DFT results

Ca3Pd7C2 (R-3m) was studied in r2SCAN, where its calculated VBM–CBM gap equals 0.0 eV. Within r2SCAN, Al3C (R-3m) is found to have a calculated VBM–CBM gap of 0.0 eV. Within HSE06, lithium magnesium nitride (LiMgN) (F-43m) is found to have a calculated VBM–CBM gap of 3.5 eV. Experimentally, LiMgN (alloy, Fm-3m) has a band gap of 3.2 eV (photoacoustic spectroscopy). BaDy2NiO5 (Immm) was studied in HSE06 (remark: 4f levels left out), where its calculated VBM–CBM gap equals 3.6 eV. Within G0W0 with spin-orbit coupling, GaPO4 (C2221) is found to have a calculated VBM–CBM gap of 8.4 eV. In experiments on GaPO4 (P3121), the band gap is 7.1 eV. Within DD-RSH-CAM with spin-orbit coupling, In2Te2Se (Cc) is found to have a calculated VBM–CBM gap of 1.8 eV. Within HSE06, magnesium selenate (MgSeO4) (Pnma) is found to have a calculated VBM–CBM gap of 5.6 eV. Within HSE06, sulvanite-type Cu3VTe4 (P-43m) is found to have a calculated VBM–CBM gap of 1.1 eV. Ba8Y4CuMo3O24 (I4/m) was studied in r²SCAN+U+rVV10, where its calculated VBM–CBM gap equals 0.7 eV. Within HSE06, RbBSe3 (P2_1/c) is found to have a calculated VBM–CBM gap of 2.5 eV. Within DD-RSH-CAM with spin-orbit coupling, HgSH (P21/c) is found to have a calculated VBM–CBM gap of 2.9 eV. L10 MnPd was studied in r²SCAN+rVV10, where its calculated VBM–CBM gap equals 0.0 eV. arsenopyrite-type OsAsS was studied in HSE06, where its calculated VBM–CBM gap equals 1.9 eV. When it is measured, the band gap is 1.3 eV (powder, 300 K, optical). Within r2SCAN, ZrW2 (Fd-3m) is found to have a calculated VBM–CBM gap of 0.0 eV. In experiments on it, the band gap is 0 eV (a metal, no gap). LiCdFeF6 (P-31c) was studied in r²SCANh, where its calculated VBM–CBM gap equals 4.4 eV. Within HSE06, Hg3MnS4 (R3m) is found to have a calculated VBM–CBM gap of 0.9 eV. Within r²SCAN+rVV10, rhombohedral GST-427 is found to have a calculated VBM–CBM gap of 0.3 eV. Within HSE06, Rb2B12H12 (Fm-3) is found to have a calculated VBM–CBM gap of 6.7 eV. Within r2SCAN, Mg2AlSbN4 (Pmn2_1) is found to have a calculated VBM–CBM gap of 2.2 eV. Within HSE06, Na3Mg2Ga9 (Immm) is found to have a calculated VBM–CBM gap of 0.0 eV. SiTeS (C2/m) was studied in HSE06, where its calculated VBM–CBM gap equals 2.1 eV. Within r²SCAN+rVV10, sodium metathioborate (NaBS2) (R-3c) is found to have a calculated VBM–CBM gap of 2.8 eV. CsY2CuSe4 (Cmcm) was studied in HSE06, where its calculated VBM–CBM gap equals 1.8 eV. Within HSE06 with spin-orbit coupling, BiInS2 (P2_1/m) is found to have a calculated VBM–CBM gap of 0.0 eV.